Simulation summary

vdW-DF3-opt1 gives TiMo2 in Fd-3m a calculated electronic band gap of 0.00 eV.
HSE predicts that MgCu2Ga in Fm-3m has a calculated electronic band gap of 0.00 eV.
HSE12s gives ordered VS₁.₅Te₀.₅ in P3m1, trigonal a calculated electronic band gap of 0.00 eV.
r2SCAN+SOC predicts that ZnGa₂SiP₄ in I4̄2m, tetragonal has a calculated electronic band gap of 1.72 eV.
PBE0-1/3 gives ordered In₀.₅Ga₀.₅N in R3m, rhombohedral (at 16 GPa) a calculated electronic band gap of 2.93 eV. Experimentally, In0.5Ga0.5N (alloy, wurtzite, P63mc) has a band gap of 1.75 eV (film, 295 K, optical absorption).
DFT-LDA predicts that RbKMgO₂ in I4mm, tetragonal has a calculated electronic band gap of 0.80 eV.
GW (G0W0@HSE06) gives RbAlAsH in P3m1, trigonal a calculated electronic band gap of 3.57 eV.
r²SCAN predicts that SnTiS2Se2 in C2 has a calculated electronic band gap of 1.48 eV.
HISS predicts that Ca₂Co₂CSi in C2/m, monoclinic has a calculated electronic band gap of 0.00 eV.
CAM-B3LYP gives B₂PSb in R3m, rhombohedral (+1.5% uniaxial strain along [0001]) a calculated electronic band gap of 4.07 eV.
GGA-PBEsol gives YSnAs₂ in P4/mmm, tetragonal a calculated electronic band gap of 0.00 eV.
WC predicts that Ca2Ta2O7 in Fd-3m (-4.5% uniaxial strain along [111]) has a calculated electronic band gap of 2.28 eV.
HSE predicts that W₂TiMoS₈ in Pmm2, orthorhombic has a calculated electronic band gap of 0.00 eV.
optB86b-vdW gives MgBi2F8 in C2/m a calculated electronic band gap of 4.67 eV.
GGA-PBEsol gives AlGa₃N₃Sb in Cm, monoclinic a calculated electronic band gap of 0.00 eV.
DFT-LDA gives RbScZnBr6 in P312 a calculated electronic band gap of 2.73 eV.